At the GGA-PBE level, the (110) surface of Fe3Co2Ni [P4/mmm] (6.1 Å film) shows a work function Φ of 4.80 eV. According to MS2, Li_{Ti}⁰ in Li₅TiP₃ [P-1] (supercell size: 36 atoms) (remark: doubtful: the moment doesn't fit the electron count, so bands are partly filled on this k-mesh) has a total magnetization of the cell of 1.407 μB and a largest atomic spin magnetic moment of 0.211 μB. According to HSE06@PBE, the (001) surface plane of ferruccite (sodium tetrafluoroborate) (d_slab = 13.7 Å) has a VBM depth below vacuum of 11.10 eV. At the GGA-PBE level, Si_{Ge}⁰ in ordered Sn₀.₅Ge₀.₂₅Si₀.₂₅ [R3m] (28-atom supercell, elemental reference states) shows a ΔEf of 0.24 eV. According to r²SCAN, TiGeO₄ [Cmmm] has a theoretical Eg^dir of 1.653 eV. At the LDA level, the (110) surface of zinc-blende GaN [F-43m] (11.0 Å film) shows a VBM depth below vacuum of 6.04 eV. As measured, GaN (P63mc) has an ionisation energy of 7.5 eV (p-type; sum of electron affinity and band gap). At the HSE03 level, hexagonal CsMgCl3 [P63/mmc] shows a theoretical maximum gap around the Fermi energy of 6.211 eV and a theoretical ε(lowest unoccupied) − ε(highest occupied) of 6.211 eV. Measurements on it find a band gap of 8.5 eV. According to GGA-PBE, Co3Se4 [C2/m] has a minimum nearest-neighbour distance of 2.342 Å. At the WC level, vanadium at the cadmium position in ordered Mg₀.₅Cd₀.₅Te [R3m] (substituted fraction x = 1/7) (remark: doubtful) shows a total magnetization of the cell of 3 μB and a largest atomic spin magnetic moment of 2.729 μB. According to PET-MAD-S 1.6 (machine-learned potential), Sn_{Ga} (site 1 of 2) in ζ′-Ag₂Ga (substituted fraction x = 1/9) has an energy of substitution of 0.34 eV. According to GGA-PBE, the (10-10) surface plane of diiron silicide [P-3m1] (d_slab = 13.6 Å) has a N(E) within ~0.2 eV of EF of 0.664 states/eV per atom, a spin polarization near EF of 8.98 % and a largest atomic spin magnetic moment of 2.541 μB. At the GGA-PBEsol level, vanadium at the molybdenum position in ordered W₀.₅Mo₀.₅O₃ [P4cc] (substituted fraction x = 1/4) (remark: doubtful: the cells may differ in a second way, such as a distortion that only some of them made, so their differences needn't come from the stated change) shows an energy of substitution of 0.97 eV.